First-principles data

WN (space group P63/mmc)
functional: PBEsol
computed E_gap: 0.00 eV

BiSb3S3Te3 (space group Cm)
functional: rev-vdW-DF2
computed E_gap: 0.17 eV

1T-HfSe2 (space group P-3m1)
functional: rSCAN
computed E_gap: 0.57 eV
measured: band gap = 1.1 eV

InScO3(001) surface (space group C2/m), 13.1 Å film
functional: PBE
computed E_gap: 2.41 eV